formula, symmetry, experiment, functional, result
rhombohedral La2TiP2N6, #166, -, HSE06, calculated least direct gap 2.29 eV; calculated band gap with spin-orbit coupling 1.95 eV
Bi5V2O12, C2, -, HSE06, calculated least direct gap 2.59 eV; calculated band gap with spin-orbit coupling 2.49 eV
tetragonal BaLa2MnS5, #140, -, HSE06, calculated least direct gap 2.33 eV
cubic RbSrCoH6, #216, -, r2SCAN, calculated least direct gap 2.39 eV
LiCuSn2Cl6, R3, -, HSE06, calculated least direct gap 3.67 eV; calculated band gap with spin-orbit coupling 3.55 eV; calculated least direct gap with spin-orbit coupling 3.55 eV
monoclinic Sr2PdUO6, #12, -, r2SCAN, calculated least direct gap 1.34 eV; calculated band gap with spin-orbit coupling 1.21 eV
antifluorite K2PtCl6, Fm-3m, -, HSE06, calculated least direct gap 3.07 eV; calculated band gap with spin-orbit coupling 2.95 eV; calculated least direct gap with spin-orbit coupling 2.95 eV
triclinic CH6CaN2O10Re2, #2, -, HSE06, calculated least direct gap 4.83 eV; calculated band gap with spin-orbit coupling 4.77 eV; calculated least direct gap with spin-orbit coupling 4.80 eV
orthorhombic CuGeO3, -, "CuGeO3 (dehydrated dioptase type, R-3): band gap 3.47 eV (powder, 300 K, UV-VIS reflectance)", HSE06, calculated least direct gap 3.95 eV
trigonal SrCuMgF6, #163, -, HSE06, calculated least direct gap 4.47 eV
RbGdCl4, P-1, -, HSE06, calculated least direct gap 5.86 eV
rhombohedral CaPdF6, #148, -, GW (G₀W₀@r2SCAN), calculated least direct gap 6.24 eV; quasiparticle weight at valence top 0.76; quasiparticle weight at conduction bottom 0.78; calculated band gap with spin-orbit coupling 6.19 eV; calculated least direct gap with spin-orbit coupling 6.22 eV